Calculated properties

We ran hybrid DFT (HSE06) on Ag7Pb3 (C2/m) (at 2.5 GPa) and found that its theoretical E_gap is 0.00 eV.
When Cd6Mg2S7Se (P3m1) is calculated with DFT (PBEsol), the V/N is 24.7 Å³ per atom.
We ran HSE03 on Br6CaLaNa (P3) (in the NaSrLaBr6 lattice) and found that its theoretical minimum direct band gap is 4.912 eV.
When As4S3Se2 (C2/c) is calculated with rev-vdW-DF2, the theoretical E_gap is 0.60 eV.
We ran DFT (r2SCAN) on CuNiPd2Sn4 (C2/m) (-2.4% axial strain in the [001] direction) and found that its D(E) averaged from about 0.2 eV below to about 0.2 eV above EF is 0.442 states/eV per atom, its strain energy per atom is 2.333 meV/atom and its applied uniaxial stress (σ > 0 for tension) is -1.571 GPa.
We ran MACE-MPA-0 (machine-learned potential) on Li2CuIn (F-43m) and found that its VRH shear modulus G is 27.01 GPa, its VRH Young's modulus is 67.06 GPa, its C11 is 62.81 GPa, its C12 is 33.43 GPa, its C44 is 40.57 GPa and its Poisson's ratio from the Hill-averaged bulk and shear moduli is 0.241.
Experiment gives O3V2 (R-3c) a = 4.954, c = 13.989 Å (295 K, powder XRD) and a density of 4.87 g/cm³ (corundum, given as specific gravity). We ran DFT (r2SCAN) on corundum-type O3V2 and found that its unit cell dimension a is 4.982 Å, its c is 14.04 Å, its density is 4.949 g/cm^3 and its average nearest-neighbor distance is 1.973 Å.
We ran SevenNet-l3i5 (machine-learned potential) on Al3Ta4Ti (Fmmm) (remark: without LO-TO splitting) and found that its highest-frequency Γ mode without LO–TO splitting is 328 1/cm.